DFT results

When KNdTe2 [R-3m] is calculated with DFT (PBE) (remark: 4f moments left out), the magnetization M is 0.00 μB/atom.
When Cu2NiFeO4 [P2/m] is calculated with r2SCAN meta-GGA (remark: the magnetic order is undecided), the largest local moment is 3.76 μ_B, the spontaneous magnetization is 0.00 T, the modulus of the electron spin polarization P(E_F) is 0.0 % and the energy gain of the FM state over the most stable alternative spin configuration is -1 meV per magnetic atom.
When CsCr₂S₂F [P4/mmm, No. 123] is calculated with r²SCAN+rVV10, the largest local moment is 3.09 μ_B, the spontaneous magnetization is 0.00 T, the modulus of the electron spin polarization P(E_F) is 0.0 % and the energy gain of the FM state over the most stable alternative spin configuration is -82 meV per magnetic atom.
We ran HSE06 hybrid DFT on BZO (BaZrO₃) [Imma, No. 74] and found that its calculated smallest direct band-gap energy E_g,dir is 4.74 eV. In the lab, BaZrO3 (cubic perovskite, Pm-3m) shows a smallest direct gap of 4.86 eV (UV-visible transmittance).
When Mn₃Ti₃O₈ [C2/m, No. 12] is calculated with r²SCANh, the r2SCANh band gap is 1.07 eV and the offset of the lowest direct bandgap above the fundamental bandgap with the r2SCANh hybrid functional is 0.19 eV.
We ran HSE06 hybrid DFT on Rb₂NaAu₃Bi₂ [P2/m, No. 10] and found that its calculated energy band gap is 1.01 eV.
When CrV₂O₄ [I4₁/amd, No. 141] is calculated with r²SCAN+U, the ρ is 4.85 g/cm^3 and the E_compound − E_competing phases is 94 meV/atom.
When Na₂MgFeF₆ [C2/m, No. 12] is calculated with r2SCAN meta-GGA, the ρ is 3.54 g/cm^3, the E_compound − E_competing phases is 32 meV/atom and the E_coh is 4.43 eV/atom.
When monoclinic tantalum(IV) telluride [C2/m, No. 12] is calculated with DFT (PBE), the magnetization M is 0.00 μB/atom.
When FeInCl₃ [C2/c, No. 15] is calculated with r²SCAN+U+rVV10, the magnetization M is 0.00 μB/atom.
When CuFeCl₄ [P4̄2c, No. 112] is calculated with r²SCAN+rVV10, the exchange splitting of the conduction band minimum is 0.00 eV.
We ran r²SCANh on NaCuC₂ [P4/mmm, No. 123] and found that its magnetization M is 0.00 μB/atom.